[LDA] YBiSSe2 (R3m), two-dimensional (2D) nanosheet, 1 layer (remark: doubtful): electron affinity (EA) = 4.3 eV
[PET-OMat-S (machine-learned potential)] Zr3CN (R-3) (remark: without LO-TO splitting): highest phonon wavenumber at q = 0 (without LO–TO splitting) = 544 cm^-1
[PBEsol] CaCoSi2O6 (C2/c): volume per atom = 11 Å³ per atom [expt.: volume 11.09 Å³/atom (diffraction)]
[PBE+D3] Ga2Al2SiO8 (C2/m), neutral V_O (next to 2 Al and 1 Si), 26-atom cell, from the pure elements (remark: doubtful: it includes the strain energy of another functional's geometry): formation energy E_f = 6.4 eV